V3Mo5N8 [P-3m1], oxygen incorporated on the nitrogen sublattice (next to 3 Mo and 3 V), 1 in 16 by GGA-PBEsol => near-Fermi-level density of states (DOS, window half-width ≈ 0.4 eV) 0.481 states/eV per atom
tetragonal CsAgCl2(100) slab, 9.9 Å film by HSEsol => ionization potential (IP) 6.30 eV
Bi2OS2 [Ibam], magnesium incorporated on the bismuth sublattice, 1 in 12 by PET-OMat-S+D3(BJ) (machine-learned potential) => ΔE_sub -1.79 eV
HfNiSi2 [P4/nmm], zinc incorporated on the nickel sublattice, 1 in 8 by SG4 => near-Fermi-level density of states (DOS, window half-width ≈ 0.4 eV) 0.550 states/eV per atom
Fe6Co5Ni [P-3m1], (10-10) surface, 6.9 Å film by r²SCAN => calculated bandgap energy 0.00 eV
InGaSb2 [Pmc21], (110) surface, 3.9 Å film by r²SCAN => nearest-neighbor distance averaged over all atoms 2.668 Å, slab thickness d between the centres of the outermost atoms 2.265 Å, minimum atomic pair distance r_min 2.622 Å
Mg2ScCu(100) slab [I4/mmm], 6.7 Å film by GGA-PBEsol => surface energy σ 1.13 J/m^2
Hf3Cu2Zn3 [P-62m] by OFR2 => near-Fermi-level density of states (DOS, window half-width ≈ 0.4 eV) 0.783 states/eV per atom
SrPt4Ge12 [Im-3], gallium incorporated on the germanium sublattice, 1 in 24 by HSE (remark: doubtful: this method may have relaxed the cell to another structure than the given one) => ΔE_sub -0.01 eV
Ir3Co11 [P-6m2], Au substituting for Co (site 5 of 6), 9.09% Au by GGA-PBEsol => near-Fermi-level density of states (DOS, window half-width ≈ 0.4 eV) 1.140 states/eV per atom, DOS spin polarization near E_F -23.59 %, total spin moment per cell 16.15 μ_B, maximum spin magnetic moment on a single atom 1.706 μ_B
W2B3 [Imm2], neutral tungsten vacancy (8-fold site), 25-atom cell, B-rich by TM (remark: doubtful: it includes the strain energy of another functional's geometry) => formation energy E_f 3.19 eV
ordered Sr0.5Ca0.5I2 [P2/m], ultrathin sheet, 2 layers by HISS+SOC => calculated bandgap energy 5.02 eV
Bi2Se2Te [R3m] by LDA (VWN) => calculated bandgap energy 0.39 eV [experimental value: Bi2Se2Te (alloy, R-3m): band gap 0.25 eV (ARPES at 10-80 K)]
Y3RhPd2InSn2 [Amm2], (110) surface, 5.3 Å film by r²SCAN => vacuum work function 3.59 eV
Cd4S3Se [Pm], neutral S vacancy (site 3 of 3), 32-atom cell, from the pure elements by GGA-PBEsol => formation energy E_f 2.77 eV
TiIr2In(110) slab [P4/mmm], 6.3 Å film by r2SCAN+rVV10 => near-Fermi-level density of states (DOS, window half-width ≈ 0.2 eV) 0.842 states/eV per atom
GaAl5P3Sb3 [Pmm2] by PET-MAD-S 1.6 (machine-learned potential) => G_H 36.52 GPa, aggregate Young's modulus Y (VRH) 91.78 GPa, Poisson's ratio (Hill) 0.256, Vickers hardness (empirical model) 5.515 GPa, longitudinal sound velocity v_l (polycrystalline) 5.463 km s⁻¹, transverse elastic wave velocity in the polycrystal 3.127 km s⁻¹
Ir5Sn7 [I4mm], platinum incorporated on the iridium sublattice (9-fold site), 1 in 15 by rev-vdW-DF2 => near-Fermi-level density of states (DOS, window half-width ≈ 0.4 eV) 0.367 states/eV per atom
Y3Si2 [P4/mbm], neutral helium at an interstitial site, 30-atom cell, Y-rich by GGA-PBEsol => formation energy E_f 1.67 eV
Ga3AlN3P [P3m1], neutral N vacancy (site 2 of 6), 48-atom cell, from the pure elements by r²SCAN => formation energy E_f 5.94 eV
In2Al3P2As3(100) slab [C2], 18.2 Å film by HISS => calculated E_g^dir 2.058 eV
CsAgCl3 [I4/mmm], Ba substituting for Cs, 1 in 6 by HSE (remark: doubtful: a missing or small moment may come from starting with too little spin, or none) => near-Fermi-level density of states (DOS, window half-width ≈ 0.4 eV) 0.182 states/eV per atom
AuAg2 [Immm] by HSE => near-Fermi-level density of states (DOS, window half-width ≈ 0.2 eV) 0.217 states/eV per atom, Fermi-surface average of v_F 14.27 10⁵ m/s
BiAsSe3 [R3m], nickel incorporated on the arsenic sublattice, 1 in 7 by rVV10 => calculated gap between the highest occupied and lowest unoccupied levels 0.000 eV